First-principles data

compound, symmetry, case, expt., theory, average volume per atom [Å³ per atom]
MgCdHgSe3, No. 156, -0.8% biaxial strain in the (11-20) plane, -, DFT (PBEsol), 27.5
trigonal tellurium, -, -0.8% biaxial strain in the (0001) plane, unstrained Te (P3121): volume = 33.99 Å³/atom (diffraction), r2SCAN+D3(BJ), 33.8
ordered Sc0.5Al0.5N, No. 156, -, -, PET-OMAD-S+D3(BJ) (machine-learned potential), 12.0
bixbyite gallium(III) oxide, -, -, "Ga2O3 (C2/m): volume = 10.44 Å³/atom (273 K, diffraction)", GFN1-xTB (tight binding), 10.8
TaOsHgZn, No. 99, at 8 GPa, -, MACE-MPA-0 (machine-learned potential), 16.1
Pt3NiAl4, No. 146, +0.5% biaxial strain in the (0001) plane, -, PET-OMAD-S (machine-learned potential), 14.0
Cd3ZnSe2Te2, Cm, -1% uniaxial strain along [001], -, DFT-LDA, 28.7
RuAl2, No. 59, -, -, DFT (PBE), 16.8